Simulation summary

Calculations on C40 CrSi2 (P6222) (+1.5% uniaxial strain along [11-20]) with hybrid DFT (HSE06) yield a cell volume per atom of 11.6 Å3/atom. When unstrained CrSi2 (P6422) is measured, the volume is 12.02 Å³/atom (diffraction).

With r2SCAN+rVV10, we obtain for CaPb2Cl6 (C2/m) a m_e* of 0.66 m0.

With DFT (PBEsol), we obtain for TaNbWMo (I4/mmm) a polycrystalline longitudinal sound velocity of 5.137 km/s, a speed of sound (shear waves, polycrystal) of 2.546 km/s and a θ_D from elastic constants of 334.9 K.

Calculations on Y2Ga2AlN5 (R3m) with DFT (r2SCAN) (remark: without LO-TO splitting) yield a maximum zone-center phonon frequency (no LO-TO splitting) of 762 cm^-1.

Calculations on AgNbMoAl (P4mm) with MACE-MPA-0 (machine-learned potential) yield a bulk modulus B_0 of 107 GPa.

Calculations on MgZn2Se3 (P3m1) with DFT (r2SCAN) yield a lowest ω_opt(Γ) (< 0 if imaginary) of 48.06 cm^-1, an average lattice thermal conductivity at 300 K of 13.39 W/(m K), a κ_L perpendicular to c at 300 K of 14.24 W/(m K), a c-axis lattice thermal conductivity at 300 K of 11.68 W/(m K) and a Tr(κ_L)/3 at 300 K with zero isotopic mass variance of 14.18 W/(m K). Experimentally, MgZn2Se3 (alloy, P63mc) has a thermal conductivity of 2.287 W/(m K) (295 K, photopyroelectric calorimetry).

Calculations on BaAl2C2 (P-3m1) with DFT (PBEsol) yield a lowest ω_opt(Γ) (< 0 if imaginary) of 92.70 cm^-1.

With r2SCAN+rVV10, we obtain for hafnium monosulfide (P6_3mc) a cell volume per atom of 20.6 Å3/atom.

With PBEsol+DMFT, we obtain for Co2NiPt3Cu6 (C2/m) a largest screened d-shell local moment in the paramagnetic phase of 1.513 Bohr magnetons, a largest equal-time local magnetic moment of any d shell of 1.836 Bohr magnetons and a quasiparticle mass enhancement of 4.521.

With HSE03, we obtain for Y3LiAl3Ge2 (P-62m) a cell volume per atom of 20.0 Å3/atom.

Calculations on lithium gallium telluride (P3m1) with DFT-LDA (remark: doubtful: it includes the strain energy of another functional's geometry) yield an E_f of -0.29 eV per atom.

Calculations on HfTiNb8 (Cmmm) (+4.5% biaxial strain in the (010) plane, other dimensions held) with hybrid DFT (HSE06) yield an average DOS within approximately ±0.2 eV of the Fermi level of 1.185 states/eV per atom.

Calculations on Cs3AuCl2 (I4/mmm) with N12 yield a calculated band-gap energy of 2.75 eV.

With GW (G0W0 from r2SCAN), we obtain for Cd5Se3Te2 (Imm2) a calculated band-gap energy of 1.29 eV. As measured, CdSe0.6Te0.4 (hexagonal, P63mc) has a band gap of 1.55 eV (film, optical absorption).

With DFT (PBEsol), we obtain for Y3PdAg2 (P4/mmm) an average DOS within approximately ±0.2 eV of the Fermi level of 0.720 states/eV per atom, a Hill-averaged shear modulus G_H of 30.73 GPa, an E_VRH of 82.06 GPa, an elastic stiffness constant C11 of 116.3 GPa, an elastic stiffness constant C12 of 69.14 GPa and an elastic stiffness constant C13 of 64.97 GPa.

With PBEsol+SOC, we obtain for manganese metasilicate (R-3) (+1.6% biaxial strain in the (0001) plane) a max. atomic spin moment m_s of 4.384 Bohr magnetons and a magnitude of the largest atomic orbital magnetic moment of 0.001 Bohr magnetons.